With HSE06, we obtain for triclinic AuLa<sub>3</sub>S<sub>6</sub> [P-1] ((001)-plane biaxial strain: -1.2%) (remark: without LO-TO splitting) a highest Γ-point phonon frequency of 355 cm-1. Calculations on hexagonal GaNiTi [P-62m] with r2SCAN (remark: without LO-TO splitting) yield a highest Γ-point phonon frequency of 273 cm-1. With PET-OMat-S (machine-learned potential), we obtain for monoclinic Cd<sub>2</sub>HgSeTe<sub>2</sub> [Cm] (strained +2.25% in shear between [001] and [010]) (remark: without LO-TO splitting) a highest Γ-point phonon frequency of 162 cm-1. Measurements on TaAs (I41md) find a highest zone-centre phonon of 261 cm⁻¹ (at room temperature, by polarised Raman scattering, on a single crystal). With r2SCAN, we obtain for tetragonal tantalum arsenide [I4<sub>1</sub>md] (strained +1.5% in shear between [001] and [110]) (remark: without LO-TO splitting) a highest Γ-point phonon frequency of 259 cm-1. With r2SCAN, we obtain for orthorhombic Ba<sub>4</sub>CuPt<sub>2</sub>Sb<sub>4</sub>Zn [Imm2] (remark: without LO-TO splitting) a highest Γ-point phonon frequency of 182 cm-1. With PBEsol, we obtain for tetragonal InRh<sub>2</sub>Zn [P4/mmm] (ε<sub>biax</sub> = +2% in the (110) plane, all other strains zero) (remark: without LO-TO splitting) a highest Γ-point phonon frequency of 199 cm-1. With HSE06, we obtain for tetragonal AgPt<sub>5</sub> [P4/mmm] (remark: without LO-TO splitting) a highest Γ-point phonon frequency of 191 cm-1. With r2SCAN+D3(BJ), we obtain for orthorhombic Mg<sub>3</sub>S<sub>2</sub>Se [Immm] (remark: without LO-TO splitting) a highest Γ-point phonon frequency of 291 cm-1.